First-principles data

HSE06+D3 predicts that geikielite (MgO3Ti) (space group R-3) has a volume of 10 Å³ per atom. In the lab, it shows a volume of 10.25 Å³/atom (diffraction). Boltzmann equation in the hybrid HSE06, with La's mass set to 24.3 predicts that La2O7Sn2 (space group Fd-3m) (temperature: 300, grain: 20, mass of: La, mass: 24.3) has an average lattice thermal conductivity at 300 K for a grain size of 20 nm (BTE, HSE06, atomic mass of one element changed) of 3.12 W m-1 K-1. DFT-r2SCAN gives SSe2Zn3 (space group Cc) a κL along the highest-κ direction at 300 K (r2SCAN, BTE) of 15.59 W m-1 K-1. DFT-r2SCAN gives CuCr2S4 (space group Fd-3m) a spectral width of the hyperbolic region of 0.00 eV, a smallest principal value of ħω_p of 1.71 eV, an Ep,mid/Ep,max of the three principal plasma energies of 1, a quasi-static Q_LSPR (−ε1/ε2) at 633 nm of 0.00 and a reflectance difference between polarizations at 633 nm of 0 points. AMSET, without screening, in r2SCAN with spin-orbit coupling gives AgAsGa2Se2 (space group I-4m2) (temperature: 600, carriers: electrons, doping: 19) an AMSET-calculated electron mobility μe at 600 K of 547 cm²/(V s), a thermoelectric power from AMSET for 10¹⁹ electrons/cm³ at 600 K of -111 μV/K and a maximum n-type power factor at 600 K (AMSET) of 6.0 μW/(cm K²). HSEsol predicts that AgO2Y (space group P63/mmc) has a theoretical direct band gap of 4.26 eV, a theoretical band gap in the presence of spin-orbit coupling of 3.89 eV, a crystal density of 5.92 g cm⁻³ and an E_compound − E_competing phases of -16 meV atom⁻¹. DFT-r2SCAN predicts that AsLu2Te (space group R-3m) has a volume of 25 Å³ per atom. DFT-PBEsol gives Ge4LaY2 (space group Immm) a line resistivity at 8 nm linewidth and 300 K (square cross-section) of 43.8 μΩ cm. the bands' velocities (r2SCAN, with PBEsol's spin-orbit correction) gives As4TeTh5 (space group C2/m) an unscreened plasma frequency ωp from the r²SCAN functional of 3.99 eV. DFT-r2SCAN gives the (102) surface plane of BeO4Zn3 (space group I-42m) an ionization potential (IP) of 6.3 eV. DFT-r2SCAN predicts that LiPt7 (space group Fm-3m) has a magnetic moment per atom of 0.0 μB/atom. DFT-r2SCAN predicts that WAs2 (space group C2/m) has a volume of 17 Å³ per atom. HSE06+D3 gives RhPBr2 (space group C2/m) a theoretical direct band gap of 0.97 eV, a crystal density of 5.43 g cm⁻³ and an E_compound − E_competing phases of 275 meV atom⁻¹. a photodiode's simulation (drift-diffusion, with HSE06's gap and AMSET on r2SCAN's bands) gives Cl6CsNb (space group C2/c) a photodiode f_3dB of 0.04 GHz, an efficiency-bandwidth product of 0.04 GHz, a saturation photocurrent per unit area of 2.7 A/cm² and a QE at 355 nm of 100 %. r2SCAN+U gives LiO4TiV (space group Imma) a crystal density of 3.84 g cm⁻³ and an E_compound − E_competing phases of -2 meV atom⁻¹. r2SCAN+U with independent particles and HSE06's gap gives F6GeMn (space group Fm-3m) (gap: HSE06, wavelength: 193, thickness: 500) a polarization-dependent absorption edge shift of 0.28 eV, an abs. coeff. (193 nm) of 4.86 per μm, a maximum theoretical power conversion efficiency (PCE) of a solar absorber layer 500 nm thick of 0.0 %, a high-frequency dielectric constant ε∞ in the independent-particle approximation of 1.98 and a Vd of 67.4. BSE on r2SCAN predicts that Al4BaF4O16Sr11 (space group P422) has a F K-edge XLD of 2.30 Mb and an energy of the first F K-edge peak below the conduction band minimum (BSE) of 0.4 eV. DFT-r2SCAN gives AgGaHg2S4 (space group I-42m) a magnetic moment per atom of 0.0 μB/atom. DFT-PBEsol gives CaAcZn2 (space group Fm-3m) a magnetic moment per atom of 0.0 μB/atom. DFT-r2SCAN gives Be5Fe (space group F-43m) a theoretical bandgap energy of 0.0 eV. DFT-r2SCAN predicts that ScPd2In2 (space group P-3m1) has a crystal density of 8.13 g cm⁻³, an E_coh of 4.15 eV per atom and a density of states at the Fermi level of 0.321 per eV per atom. DFT-r2SCAN gives O4SnW (space group Pna21) a crystal density of 7.36 g cm⁻³ and an E_coh of 5.79 eV per atom. DFT-r2SCAN predicts that Zr2PbC (space group P63/mmc) has a crystal density of 8.92 g cm⁻³, an E_compound − E_competing phases of -37 meV atom⁻¹, an E_coh of 6.24 eV per atom and a density of states at the Fermi level of 0.41 per eV per atom. Experimentally, Zr2PbC (P63/mmc) has a density of 9.2 g/cm³ (M2AX (211 MAX phase), theoretical density from lattice parameters). DFT-r2SCAN gives Au3GaIn2 (space group Cmcm) a crystal density of 11.83 g cm⁻³, an E_compound − E_competing phases of 9 meV atom⁻¹, an E_coh of 3.23 eV per atom and a density of states at the Fermi level of 0.33 per eV per atom.